DFT results

Within PBEsol, Sn₂Si₃Ge₅ (C2) (-3% axial strain in the [100] direction) (remark: doubtful: the gap is so narrow that the bands may be crossed or inverted) is found to have a computed lowest direct band-gap energy E_dir of 0.547 eV.

AlN (aluminum nitride) (F4̄3m) (+1.5% [111] uniaxial strain, lateral dimensions fixed) was studied in GW (G0W0@PBE), where its computed lowest direct band-gap energy E_dir equals 5.387 eV. Measurements on AlN (F-43m) find a smallest direct gap of 5.93 eV (film, spectroscopic ellipsometry).

w-boron nitride (P6₃mc) was studied in PBE, where its computed lowest direct band-gap energy E_dir equals 8.302 eV. Experimentally, BN (hexagonal (layered), P63/mmc) has a smallest direct gap of 6.42 eV (film, 300 K, photocurrent excitation spectroscopy).

Within r2SCAN+D3(BJ)-ATM, α-LiSiNO (-1.2% axial strain in the [010] direction) is found to have a computed lowest direct band-gap energy E_dir of 6.475 eV.